defect chalcopyrite ZnGa<sub>2</sub>Se<sub>4</sub> in I-4, #82 by HSEsol => formation energy -0.77 eV/atom
Sc2MgCo2 in P4/mbm by DFT (PBE) => formation energy -0.20 eV/atom
NaPd<sub>2</sub>P<sub>2</sub> in I4/mmm, #139 by DFT (r2SCAN) => magnetic moment 0.00 μB/atom
Sr<sub>4</sub>Fe<sub>2</sub>O<sub>7</sub> in C2/m, #12 by r²SCAN+U => theoretical least direct gap 2.29 eV
tetragonal KMnF<sub>3</sub> in I4/mcm, #140 by r²SCAN+U => largest atomic moment 4.24 μB, magnetisation 0.00 T, lead of parallel spins over the best other order -30 meV per magnetic atom [experiment: KMnF3 (Pnma): ordered moment = 4.8 μB (for Mn, 10 K, neutron powder diffraction)]
NaZrS<sub>2</sub> in R-3m, #166 by DFT (r2SCAN) => formation energy -1.74 eV/atom
NiCuBeSi in P4/nmm, #129 by DFT (r2SCAN) => magnetic moment 0.00 μB/atom
Sb<sub>2</sub>O<sub>3</sub> in P-3m1, #164 by DFT (PBE) => density 6.66 g/cm³, energy above competing phases 341 meV/atom, cohesive energy 3.89 eV/atom [experiment: Sb2O3 (phase not stated): cohesive energy = 4.14 eV per atom (heats of formation); Sb2O3 (valentinite, Pccn): density = 5.72 g/cm³]